Computed values

Crystal	Space group	System	Method	Remark	Volume per atom [Å³/atom]	measured
RuTi2	P4/mmm	-	PET-OMAD-S (machine-learned potential)	-	14.9	-
KICl2	P63/mmc	-	hybrid DFT (HSE06)	-	42.9	KICl2 (P21/c): volume = 33.47 Å³/atom (diffraction)
ReTaS3Te	P3m1	-	rVV10	-	20.5	-
Cr2Pt3	I4/mmm	-	DFT (r2SCAN)	doubtful: it relaxed to a cell whose proportions differ from the given one's by over 8%	14.8	-
PdLiIn2	Fm-3m	-	DFT (PBEsol)	-	17.3	-
YLa2Mg	P4/mmm	-	PET-OMAD-S (machine-learned potential)	doubtful: it relaxed to a cell whose proportions differ from the given one's by over 8%	31.4	-
Be2KCsBr6	Cm	-	SevenNet-l3i5 (machine-learned potential)	-	35.2	-
AlNiTa4	I422	-	EAM (force field)	-	16.7	-
Zr2SiGeO8	I-4m2	-	rigid-ion Morse (force field)	-	11.4	-
HfSeH2	R-3m	-	vdW-DF3-opt1	-	12.6	-
BiIn2LaTe3S	Pm	-	PET-OMat-S (machine-learned potential)	-	35.3	-
Ag4CaP2	Cmmm	external pressure of 10 GPa	DFT (PBEsol)	-	16.3	-